First-principles data

| compound | space group | case | method | remark | result | measured |
|---|---|---|---|---|---|---|
| rhombohedral Ge3SnTe4 | No. 166 | +2.4% (10-10) biaxial strain | PET-OMat-S (machine-learned potential) | - | strain energy 7.513 meV/atom; average in-plane normal stress (+ tensile, − compressive) 1.708 GPa | - |
| GeZrO3 | Amm2 | - | DFT (LDA) | - | volume 14 A^3/atom | - |
| trigonal SZn | No. 156 | - | DFT-PBE | - | a 3.850 Å; c lattice constant 50.32 Å; D_calc 4.007 g/cm3; mean nearest-neighbor separation 2.358 Å; minimum pair distance r_min around Zn sites 2.357 Å | SZn (α (hexagonal), P63mc): density 4.09 g/cm³ (theoretical density) |
| W4CoCu | R-3m | - | DFT-PBEsol | - | volume 16 A^3/atom | - |
| rhombohedral InN4Sc3 | No. 166 | -3% (0001) biaxial strain | LAK | - | conduction-band effective mass 0.44 m0 | - |
| tetragonal NaSb | No. 123 | lattice parameters set to NaPb values | DFT-PBEsol | - | calculated Eg 0.0 eV | unstrained NaSb (P21/c): band gap 0.82 eV |
| monoclinic Cr2O7Rb6 | No. 14 | - | PBE+U | - | maximum local spin moment 1.940 μB | - |
| trigonal Ge5Si3 | No. 156 | - | GW (G0W0 from PBE) | doubtful: the step to a band edge, which was taken from another method's bands, may not hold here | calculated minimum direct energy gap 0.880 eV | - |
| α-AlLiO2 | No. 166 | under 12 GPa pressure | PBE+D3 | - | volume 8 A^3/atom | AlLiO2 (P41212) at ambient pressure: volume 10.43 Å³/atom (345 K, diffraction) |
| diamond cubic Si | Fd-3m | - | B3PW91 | - | calculated minimum direct energy gap 3.736 eV | smallest direct gap 3.37 eV (298 K) |
| hexagonal MoTe4W | No. 187 | - | LDA (VWN) | - | conduction-band effective mass 0.46 m0 | - |
| orthorhombic Al3AsPSb | No. 44 | - | GW (G0W0 from PBE) | - | calculated minimum direct energy gap 1.863 eV | - |
| Na3CaLuSe4 | P-43m | - | DFT-PBE | - | formation energy -1.3 eV atom⁻¹ | - |
| InGaS2 | P-3m1 | - | PET-OMAD-S+D3(BJ) (machine-learned potential) | - | formation energy -0.6 eV atom⁻¹ | - |
| Cu2ZnGeSe4 | I-4 | - | DFT (LDA) | - | calculated Eg 0.0 eV | band gap 1.38 eV (powder, diffuse reflectance) |
| PbGe11 | P3m1 | - | DFT-PBEsol | - | elastic stiffness constant C33 131.1 GPa; elastic stiffness constant C44 30.19 GPa; Hill-averaged Poisson ratio 0.258; polycrystalline longitudinal elastic wave velocity vl 4.337 km/s; aggregate shear-wave velocity VS 2.476 km/s; elastic Debye temperature θD 283.4 K | - |
| S2W | - | nanosheet | DFT (LDA) | - | hole conductivity effective mass (directional harmonic mean) 0.418 m0; average in-plane Young's modulus Y2D 153.2 N/m | - |
| ZrPtS2Se2 | Pm | - | r²SCAN+D3(BJ) | - | formation energy -1.0 eV atom⁻¹ | - |
| ilmenite-type MnGeO3 | R-3 | -2.4% uniaxial strain along [0001] | SevenNet-l3i5 (machine-learned potential) | - | strain energy 3.958 meV/atom; longitudinal stress in uniaxial tension (+) or compression (−) -4.783 GPa | - |
| trigonal Ge2PbSi | No. 156 | -0.8% (0001) biaxial strain | PET-OMAD-S (machine-learned potential) | - | volume 26 A^3/atom | - |
| monoclinic NbO4Y | No. 14 | - | DFT-PBE | doubtful: the differences between the cells may be largely numerical noise or rounding | hole conductivity effective mass (directional harmonic mean) 4.787 m0 | - |
| ClKO3 phase II | - | - | MACE-MPA-0 (machine-learned potential) | doubtful: it relaxed to a cell whose proportions differ from the given one's by over 8% | volume 19 A^3/atom | ClKO3 (P21/m): volume 17.05 Å³/atom (diffraction) |
| rhombohedral InO4ScZn | No. 160 | -1.6% (11-20) biaxial strain | DFT-PBEsol | - | out-of-plane strain normal to (11-20) 1.701 % | - |
| antifluorite Li2Se | - | - | DFT-PBE | - | volume 18 A^3/atom | volume 18.05 Å³/atom (diffraction) |
| trigonal CrNiSe2 | No. 164 | under uniaxial strain of +1.6% in the [1-100] direction, other dimensions fixed | PET-OMat-S (machine-learned potential) | - | strain energy 1.841 meV/atom; longitudinal stress in uniaxial tension (+) or compression (−) 2.188 GPa | - |
| tetragonal Al3As2Sb | No. 119 | - | GW (G0W0 from PBE) | - | calculated Eg 1.8 eV | - |
| tetragonal AuLaSb2 | No. 129 | - | DFT (r2SCAN) | - | elastic stiffness constant C33 91.36 GPa; elastic stiffness constant C44 18.30 GPa; Hill-averaged Poisson ratio 0.337; polycrystalline longitudinal elastic wave velocity vl 3.413 km/s; aggregate shear-wave velocity VS 1.692 km/s; elastic Debye temperature θD 189.7 K | - |
| CuSbPCl | P3m1 | - | PBE+D3(BJ) | - | volume 20 A^3/atom | - |
| Ga4AsP3 | P-43m | - | SevenNet-0 (machine-learned potential) | - | formation energy -0.4 eV atom⁻¹ | - |
| monoclinic Bi3SbTe6 | No. 6 | +2.4% uniaxial deformation along [100] | hybrid DFT (HSE06) | - | calculated Eg 0.6 eV | - |
| rhombohedral O6SeTl6 | No. 148 | lattice parameters set to Tl6TeO6 values | DFT-PBE | - | hole conductivity effective mass (directional harmonic mean) 0.948 m0 | - |
| B2 CoFe | Pm-3m | - | DFT-PBEsol | - | a 2.811 Å; D_calc 8.581 g/cm3; mean nearest-neighbor separation 2.434 Å; smallest first-neighbour distance of cobalt 2.434 Å; first-shell Co bond distance (max.) 2.434 Å | a = 2.86 Å (wairauite), density 8.2 g/cm³ (wairauite) |